Calculated properties

MgAg2SnSe4 [I-42m] by HSEsol => mean electron mass 0.13 m_e
Cs2AgAuTe2 [P-6m2, hexagonal], -1% [0001] uniaxial strain by r2SCAN50 => calculated smallest direct gap 2.663 eV, energy relative to the unstrained cell 0.385 meV/atom, uniaxial stress, positive in tension -0.337 GPa
Sr2MnO3 [Immm, orthorhombic] by rMS-RPBEl => density of states within about 0.2 eV of the Fermi level 0.121 states/eV per atom, spin polarisation near the Fermi level 8.34 %, largest spin moment on one atom 3.281 μB
CsHSe3 [P2_1, monoclinic] by DFT-PBEsol => calculated smallest direct gap 1.327 eV
AlB2N3 [Imm2, orthorhombic], at 2 GPa by hybrid DFT (HSE06) => calculated smallest direct gap 4.792 eV
Zn2GeO4 [I-42m] by DFT (LDA) => volume 12.6 Å³/atom; vs measured: Zn2GeO4 (R-3): volume = 13.41 Å³/atom (diffraction)
Cd3HgSb4As4 [R3m, rhombohedral], biaxial ε_∥ = +3%, (0001) plane by DFT (r2SCAN) (remark: without LO-TO splitting) => top optical phonon 167 cm-1
Nb4Cu3 [P6/mmm, hexagonal] by PET-MAD-S 1.6 (machine-learned potential) => lowest optical phonon at the zone centre (negative if imaginary) 108.7 cm⁻¹
AgCu2Ga [P-6m2] by DFT (r2SCAN) => elastic Debye temperature 306.3 K
HfZr3Ta2Nb2Ge4 [C2, monoclinic] by DFT-PBEsol => energy of formation -0.72 eV/atom
NaIn3P2Te2 [P-4m2], -2% biaxial strain in the (001) plane by r2SCAN+rVV10 => energy relative to the unstrained cell 5.033 meV/atom, mean in-plane stress, positive in tension -1.337 GPa
In3AsSb2 [I-4m2, tetragonal] by DFT (LDA) (remark: doubtful: it includes the strain energy of another functional's geometry) => energy of formation -0.10 eV/atom
CdHg3S3Se [R3m] by GAM => energy of formation -0.13 eV/atom
LaCeIr2Ga6 [Amm2, orthorhombic] by SOGGA => volume 18.8 Å³/atom
Sn2PbSiO8 [C2/m, monoclinic] by AM05 => volume 11.4 Å³/atom
In3GaAlP5 [Cm], at 4 GPa by DD-RSH-CAM => calculated smallest direct gap 2.311 eV
NiInSn [Ima2, orthorhombic] by PET-OMat-S (machine-learned potential) => volume 19.0 Å³/atom
TiPt2S3Se3 [Cm] by rVV10 => shear modulus (Hill average) 23.56 GPa, Young's modulus (Hill average) 59.91 GPa, Poisson's ratio (Hill average) 0.271, hole mass (harmonic mean over directions) 0.731 m_e
BiSbOS2 [P4/nmm, tetragonal] by HSE06+D3(BJ) => calculated smallest direct gap 0.507 eV
Ti2Pt [I4/mmm, tetragonal] by hybrid DFT (HSE06) => density of states within about 0.2 eV of the Fermi level 0.421 states/eV per atom, mean Fermi velocity 6.600 10⁵ m/s
Nb2SnSe6 [P-3m1, trigonal] by rVV10 => density of states within about 0.2 eV of the Fermi level 0.546 states/eV per atom, shear modulus (Hill average) 23.21 GPa, Young's modulus (Hill average) 58.39 GPa, elastic constant C11 113.1 GPa, elastic constant C12 28.45 GPa, elastic constant C13 16.32 GPa
GeSiC [P3m1, trigonal], at 6 GPa by GFN1-xTB (tight binding) => calculated band gap 0.00 eV
MgZn3Se2Te2 [P3m1, trigonal], under biaxial strain of -3.6% in the (0001) plane, other dimensions fixed by hybrid DFT (HSE06) => calculated smallest direct gap 1.710 eV, energy relative to the unstrained cell 26.94 meV/atom, mean in-plane stress, positive in tension -4.787 GPa
L12 FePd3 [Pm-3m, cubic], at 5 GPa by hybrid DFT (HSE06) => volume 14.1 Å³/atom
NaCd2GaO4 [I-42m, tetragonal] by PBEsol+U => elastic constant C33 75.96 GPa, elastic constant C44 42.69 GPa, Poisson's ratio (Hill average) 0.382, longitudinal speed of sound in a polycrystal 4.500 km/s, transverse speed of sound in a polycrystal 1.964 km/s, elastic Debye temperature 270.8 K
LaPtSi [I4_1md, tetragonal] by DFT-PBEsol => density of states within about 0.2 eV of the Fermi level 0.662 states/eV per atom
Ca3Cd2As4 [C2/m, monoclinic], in the Ca3Cd2P4 lattice by DFT (r2SCAN) => lowest optical phonon at the zone centre (negative if imaginary) 67.89 cm⁻¹
pyrochlore Lu2Ti2O7, at 6 GPa by DFT (r2SCAN) => lattice constant a 9.910 Å, density 7.612 g/cm³, mean distance to the nearest neighbour 1.992 Å, shortest distance from O to its first shell of neighbours 1.935 Å, longest distance from O to its first shell of neighbours 2.146 Å, change in volume -2.657 %; vs measured: Lu2Ti2O7 (Fd-3m) at ambient pressure: density = 7290 kg/m³; Lu2Ti2O7 (cubic pyrochlore, Fd-3m) at ambient pressure: a = 10.024 Å (0 K, powder X-ray diffraction)
Ba2CrO4 [I4/mmm, tetragonal] by AM05 => net moment 0.28 μB/atom
Ti3Ni2Ga [P4/mmm, tetragonal] by BEEF-vdW => density of states within about 0.2 eV of the Fermi level 1.154 states/eV per atom
Ti2N [P-3m1, trigonal] by DFT-PBEsol => energy of formation -1.41 eV/atom; vs measured: Ti2N (P42/mnm): formation enthalpy = -397.4 kJ/mol (handbook value quoted as experimental)
AuIn [Pm-3m, cubic] by MACE-MPA-0 (machine-learned potential) (remark: without LO-TO splitting) => top optical phonon 74 cm-1